First-principles data

monoclinic MnSb2S4 (No. 12), +1.5% biaxial strain in the (001) plane
functional: rev-vdW-DF2
magnetization M: 0.71 μB/atom

CuHg3S4 (Pmm2), -2% biaxial strain in the (010) plane
functional: DFT (PBEsol)
V/N: 22.4 Å³ per atom

Zn2SSe (No. 156)
functional: DFT (PBE)
V/N: 21.9 Å³ per atom

GaAlO3 (No. 155), -1.2% biaxial strain in the (10-10) plane
functional: PBE+SOC
calculated band-gap energy: 3.89 eV
measured: GaAlO3 (alloy, R-3c): band gap = 6.45 eV (film, XPS energy-loss onset)

WMoO6, sheet
functional: HSEsol
calculated band-gap energy: 1.09 eV

Zr2Ni (No. 140)
functional: WC
remark: doubtful: it includes the strain energy of another functional's geometry
E_form: -0.35 eV/atom
measured: formation enthalpy = -93.5 kJ/mol, or -0.323 eV per atom (by direct synthesis calorimetry)

α-quartz SiO2 (No. 154), +1% biaxial strain in the (0001) plane
functional: DFT-LDA
calculated minimum direct band gap: 6.003 eV
measured: unstrained SiO2 (P42/mnm): optical gap = 8.75 eV (single crystal, 290 K, optical absorption threshold)

BaMgF2Br2 (Cm)
functional: r2SCAN meta-GGA
Br-site bond distance averaged over the first neighbor shell: 2.647 angstrom